crystal  symmetry  system  theory  remark  net magnetic moment μ [μB per atom]  experimental value
tetragonal Mo₈Co  I4/mmm  -  LDA  -  0.24  -
MnPt3Ni12  P4/mmm  on the lattice of MnCo3Ni12  HISS  -  0.93  -
tetragonal MnAl₂B₂  P4/mbm  -  MGGAC  -  0.44  -
tetragonal GdPd₂Si₂  I4/mmm  -4.5% uniaxial strain along [001]  optPBE-vdW  -  1.40  -
cubic Hf₄Ta₄MnFe₇  P4̄3m  -  r2SCAN  -  0.21  -
tetragonal FeCoAl₂  P4/mmm  P4/mmm order with 33% unlike pairs  BEEF-vdW  -  0.12  -
ScMn3S4  R-3m  -  HSE06  -  0.00  -
AlB2-type CrB₂  -  -  r2SCAN  -  0.69  -
rhombohedral Nb₈CuNi₃Ag₁₂  R3̄m  -  BEEF-vdW  -  0.36  -
tetragonal Fe₃Pt₂Pd₃  P4̄m2  +3% biaxial strain in the (001) plane  PBEsol  -  1.33  -
tetragonal Cu₂MnHfS₄  I4̄2m  -  LDA+U  -  0.00  -
monoclinic Pt₂Co₃Ni₂Al₇  P2/m  +1.5% shear strain between [010] and [100]  PBEsol+SOC  -  0.12  -
orthorhombic Ru₃Co₅  Pmm2  -  BEEF-vdW  -  0.67  -
tetragonal CoNi₂Ga  P4/mmm  -1% biaxial strain in the (001) plane  HSE06  -  0.69  -
cubic WRhCoCu  F4̄3m  -  SCAN  -  0.28  -
orthorhombic V₂Pd₃Pt₃  Pmmm  on the lattice of Nb2Pd3Pt3  AM05  -  0.14  -
trigonal KCdCrBr₆  P312  +1% biaxial strain in the (0001) plane, other dimensions held  PBEsol  -  0.33  -
tetragonal SrRhAg₂F₈  I4̄m2  at 4 GPa  PBEsol  -  0.08  -
tetragonal RuCo₆Ni  P4/mmm  -  r2SCAN  -  1.70  -
tetragonal CoPtAgAl₃  I4/mmm  -  r2SCAN  -  0.21  -
tetragonal EuNiGe₃  I4mm  -  PBEsol  -  1.34  saturation moment per atom = 1.4 μB (BaNiSn3-type tetragonal, single crystal, in a saturating field, 1.8 K, single-crystal magnetisation)
CoPt6Pd5  Cmmm  on the lattice of CoPt6Ni5  r2SCAN  -  0.33  -
orthorhombic Mn₃PtNi₂  Pmma  -  LDA  -  2.06  -
Fe5Al6  Immm  -1% biaxial strain in the (010) plane  PBEsol  -  0.40  -
tetragonal CoNiIn₆  P4/mmm  -  LDA  -  0.06  -
cubic ScHfIrCo  F4̄3m  +1% biaxial strain in the (110) plane  vdW-DF  -  0.20  -
hexagonal VSn₂  P6₄22  on the lattice of NbSn2  vdW-DF-cx  -  0.22  -
CaFe2B2  I4/mmm  -  PBEsol  -  0.00  -
hexagonal IrCo₅  P6̄2m  -  HSE06  doubtful: it relaxed to a cell whose proportions differ from the given one's by over 8%  1.77  -
MoCo5  Cmmm  on the lattice of FeCo5  PBEsol  -  0.58  -
monoclinic AgFe₂SbTe₄  C2  -  PBEsol  -  0.71  -
ZrFeRu4  F-43m  on the lattice of ZrFeCo4  r2SCAN  -  0.75  -